AlGa2InSb4 [R3m] was studied in PET-MAD-S 1.6 (machine-learned potential), where its E_f equals -0.23 eV/atom. GaB5P6 [Cm] was studied in PBE+D3(BJ) (remark: doubtful: it includes the strain energy of another functional's geometry), where its E_f equals -0.30 eV/atom. Within PET-OMat-S (machine-learned potential), SnSSe [Imma] is found to have a V/N of 26.0 Å³/atom. Within GGA-PBEsol, WNiO4 [P2/c] (+2% [100] uniaxial strain) (remark: not the ground state; without LO-TO splitting) is found to have a highest-frequency Γ mode without LO–TO splitting of 822 cm⁻¹. In the lab, unstrained WNiO4 (P2/c) shows a highest zone-centre phonon of 887 cm⁻¹ (powder, Raman scattering). moschelite (HgI) [I4/mmm] (-0.75% [100] uniaxial strain) was studied in r²SCAN+D3(BJ), where its V/N equals 35.9 Å³/atom. Experiment gives unstrained HgI (I4/mmm) a volume of 35.39 Å³/atom (diffraction). Mn3CuZn4 [Im-3m] (-2% biaxial strain in the (111) plane) was studied in GGA-PBE, where its V/N equals 13.1 Å³/atom. CdZn6O7 [C2/m] was studied in r²SCAN (remark: doubtful: it includes the strain energy of another functional's geometry), where its E_f equals -1.46 eV/atom. Within GGA-PBE, HgCaMg2O4 [R3m] is found to have an E_f of -2.02 eV/atom. Within r²SCAN, VTaN2 [P-6m2] ((0001) biaxial strain, ε = -1%) is found to have a perpendicular strain ε⊥ along the (0001) normal of 0.318 %. Within LDA, CuAu3 [Pm-3m] (on the lattice of LiAu3) (remark: doubtful) is found to have a DOS near EF (about ±0.2 eV) of 0.234 states/eV per atom and an average electron speed at the Fermi level of 9.001 10⁵ m/s. kalsilite (AlKSiO4) [P63] ((0001) biaxial strain, ε = -2%) was studied in GLLB-SC, where its calculated minimum vertical band gap equals 8.877 eV. Pd2NiTi3Ge3 [Amm2] was studied in GGA-PBE, where its calculated band gap equals 0.00 eV. ScGa2In3N6 [C2/m] was studied in r²SCAN, where its CBM effective mass equals 0.16 m_0. TiHfPb2O6 [Pmm2] (+2% uniaxial deformation along [010], cell otherwise fixed) was studied in SevenNet-l3i5 (machine-learned potential), where its strain energy per atom equals 3.967 meV per atom and its uniaxial stress σ (positive in tension) equals 4.432 GPa. SnWS4 [P-6m2] was studied in vdW-DF-cx, where its E_f equals -0.64 eV/atom. Within HSE06@PBE, a sheet of BiSbSeTe2 (in-plane uniaxial ε = +3.2%, ⊥ shortest lattice translation, other dimensions kept constant) (remark: doubtful) is found to have an ionization energy of 5.60 eV.